When Cl3CsNi (P63/mmc) is measured, the ordered moment is 1.05 μB (for Ni, extrapolated to 0 K). With LAK, we obtain for Cl3CsNi (P6_3/mmc) a max. atomic spin moment ms of 1.604 μ_B.

Experiment gives Sr2MnO4 (I4/mmm) an ordered moment of 2.42 μB (K2NiF4 type, for Mn, along c, neutron diffraction). With AM05, we obtain for Sr2MnO4 (I4/mmm) (remark: not the ground state) a max. atomic spin moment ms of 2.634 μ_B.

With PBE, we obtain for Ga at the Ti position (Ga(Ti)) (site 1 of 2) in LaO8TaTi2 (I-4m2) (1 in every 6 substituted) a max. atomic spin moment ms of 0.084 μ_B.

Calculations on a (110)-oriented inverse Heusler AlCoMn2 surface (8.0-Å-thick slab) with PBEsol (remark: doubtful) yield a max. atomic spin moment ms of 2.992 μ_B.

With PBEsol, we obtain for CuLi2MoO8W (P1) a max. atomic spin moment ms of 0.582 μ_B.

With LDA, we obtain for a 2D sheet of Bi2MnS4 (R-3m) (2 ML) a max. atomic spin moment ms of 4.655 μ_B.

Calculations on MnSb2Se4 (C2/m) with rev-vdW-DF2 yield a max. atomic spin moment ms of 4.165 μ_B.

Calculations on the neutral Si vacancy (V(Si)) (site 2 of 6) in Ge5Si6Sn (P3m1) (36-atom supercell) with mBJ yield a max. atomic spin moment ms of 0.000 μ_B.

With LDA, we obtain for the (010) surface of Mn2V2O7 (C2/m) (4.3 Å film) a max. atomic spin moment ms of 4.061 μ_B.

With PBEsol, we obtain for the neutral Cl vacancy (V(Cl)) (site 2 of 2) in BrCl3K4 (R-3m) (biaxial ε∥ = +1% in (0001) ({111} in cubic indices), 32 atoms/cell) a max. atomic spin moment ms of 0.016 μ_B.

With PBEsol, we obtain for a (100)-oriented AsLiMn surface (P4/nmm) (5.7-Å-thick slab) (remark: not the ground state) a max. atomic spin moment ms of 2.774 μ_B.

In experiments on GeNi2O4 (Fd-3m), the ordered moment is 2.2 μB (cubic, for Ni, 4.2 K). Calculations on spinel GeNi2O4 with PBE (remark: doubtful) yield a max. atomic spin moment ms of 1.588 μ_B.